Calculated properties

Q: What does r2SCAN shifted to the HSE06 gap + spin-orbit coupling give for Fr2NaAs (P6_3/mmc, #194)?
A: The computed energy difference ΔE (absorption onset minus band gap) is 0.32 eV, the E_onset (direct absorption, α = 10/μm) is 1.67 eV, the optical absorption coefficient for vertical transitions at a wavelength of 589 nm is 45 per μm and the photovoltaic efficiency limit of a 0.5 μm film from direct optical transitions is 3.1 %.

Q: What does DFT-r2SCAN give for Sc12Co6In (Im-3, #204)?
A: The saturation magnetic polarisation J_s is 0.027 T and the spin polarization ratio at the Fermi level is -34 %.

Q: What does r2SCAN+U give for CoAm2O4 (P-1, #2)?
A: The closest Co–O contact distance is 1.93 angstrom and the closest Am–O contact distance is 2.25 angstrom.

Task: estimate the DFT-r2SCAN result for c-zirconium(IV) nitride (I-43d, #220).
Answer: G 110 GPa, Young's modulus 277 GPa, Poisson's coefficient ν 0.26, crystallographic density D_x 7.03 g/cm^3, bulk modulus B 194 GPa and universal anisotropy factor A_U 0.07
Experimentally, it has a density of 7.15 g/cm³ (cubic (c-Zr3N4)) and a bulk modulus of 219 GPa (cubic (c-Zr3N4)). Experimentally, Zr3N4 (Pnma) has a Young's modulus of 171.5 GPa (film, mean of five paired hardness and modulus readings).

Task: estimate the DFT-r2SCAN result for Ba2AlTaS6 (R-3m, #166).
Answer: avg. Bader charge (Ba) 1.56 e, avg. Bader charge (Al) 2.39 e, avg. Bader charge (Ta) 2.23 e and avg. Bader charge (S) -1.29 e

Task: estimate the DFT-r2SCAN result for NbVMoFe (F-43m, #216).
Answer: n(Nb 4d) per atom summed over filled states 4.3, occupied Nb 4d band center relative to the Fermi level -2.55 eV, n(V 3d) per atom summed over filled states 3.8, occupied V 3d band center relative to the Fermi level -1.95 eV, n(Mo 4d) per atom summed over filled states 5.5 and occupied Mo 4d band center relative to the Fermi level -2.34 eV

Q: What does DFT-r2SCAN give for CsCl-type HfCo?
A: The formation energy per atom is -0.41 eV atom⁻¹.
In experiments on it, the formation enthalpy is -85.6 kJ/mol (298 K, direct synthesis calorimetry).

Task: estimate the DFT-r2SCAN result for Rh2Pt4Cu3 (C2/m, #12).
Answer: magnitude of the spin contribution to the rhodium magnetic moment in the presence of SOC 0.26 Bohr magnetons

Q: What does r2SCAN+rVV10 give for Sr2MnSbSe5 (Cmc2_1, #36)?
A: The abs(C_Q) for Sb is 146 MHz and the highest pure quadrupole resonance frequency of antimony is 43.9 MHz.

Q: What does r2SCAN+U give for A-site-ordered perovskite BaLaCo2O6?
A: The Ba-5d N(E_F) per eV per Ba atom is 0.002, the La-5d N(E_F) per eV per La atom is 0.004, the La-4f N(E_F) per eV per La atom is 0.003, the Co-3d N(E_F) per eV per Co atom is 0.18 and the O-2p N(E_F) per eV per O atom is 0.19.

Q: What does DFT-HSE06 give for Sr2PuCl8 (C2/m, #12)?
A: The computed E_g (direct) is 2.45 eV.

Task: estimate the DFT-r2SCAN result for Hf5Ge3N (P6_3/mcm, #193).
Answer: density of states at the Fermi level with spin-orbit coupling 0.33 per eV per atom

Task: estimate the DFT-r2SCAN result for NiIr2Cu (P4mm, #99).
Answer: CIELAB lightness L* 88, a* value -1, CIE b* 5 and chroma C* 5

Q: What does r2SCAN+U give for Na3CoCl6 (P-1, #2)?
A: The paramagnetic Curie temperature θ_p is -20 K.

Task: estimate the r2SCAN+U+rVV10 shifted to the HSE06 gap result for CsBiVI6 (P312, #149).
Answer: long-wavelength index of refraction 2.10, high-frequency dielectric constant 4.42, refractive index at a wavelength of 589 nm 2.24, long-wavelength refractive-index anisotropy 0.081, birefringence at a wavelength of 589 nm 0.116 and Abbe value 10

Q: What does DFT-r2SCAN give for Zr3Mn4Si4 (Immm, #71)?
A: The total magnetic moment per atom is 0.00 μB per atom.

Q: What does DFT-r2SCAN give for Tb3Co2Ge4 (C2/m)?
A: The G is 60.2 GPa, the Young's modulus is 150 GPa, the Poisson's coefficient ν is 0.25, the crystallographic density D_x is 8.65 g/cm^3, the bulk modulus B is 98.0 GPa and the universal anisotropy factor A_U is 0.53.

Task: estimate the r2SCAN+rVV10 result for YIn3Te4 (R-3m, #166).
Answer: n(Y 4d) per atom summed over filled states 1.9, n(In 5s) per atom summed over filled states 1.6, occupied In 5s band center relative to the Fermi level -4.27 eV, n(In 5p) per atom summed over filled states 1.4, n(Te 5s) per atom summed over filled states 1.7 and occupied Te 5s band center relative to the Fermi level -11.43 eV

Q: What does DFT-r2SCAN give for Ba5Pt2In (Immm)?
A: The optical reflectivity R at 450 nm is 22 %, the optical reflectivity R at 550 nm is 39 %, the optical reflectivity R at 633 nm is 48 % and the optical reflectivity R at 650 nm is 49 %.

Task: estimate the DFT-r2SCAN result for Zr7Ni3 (P63mc).
Answer: imaginary part of the dielectric constant due to interband transitions at 3 eV 14 and imaginary part of the dielectric constant due to interband transitions at 5 eV 8.9

Task: estimate the DFT-HSE06 result for Ba2Au7Al (P-4m2, #115).
Answer: computed E_g 0.00 eV

Task: estimate the DFT-r2SCAN result for HfFe4Rh (F-43m, #216).
Answer: density of states at the Fermi level with spin-orbit coupling 0.69 per eV per atom and cohesive energy E_c including the spin-orbit interaction 5.17 eV atom⁻¹

Task: estimate the DFT-r2SCAN result for Hf2CoIr2CuGa2 (P-4m2, #115).
Answer: mean atoms-in-molecules (AIM) basin volume for Hf 12.2 Å^3, mean atoms-in-molecules (AIM) basin volume for Co 13.1 Å^3, mean atoms-in-molecules (AIM) basin volume for Ir 22.0 Å^3, mean atoms-in-molecules (AIM) basin volume for Cu 13.1 Å^3 and mean atoms-in-molecules (AIM) basin volume for Ga 13.0 Å^3

Q: What does r2SCAN+U+rVV10 give for Cs3Cr2SnCl9 (C2)?
A: The Cr magnetic moment is 3.45 Bohr magnetons.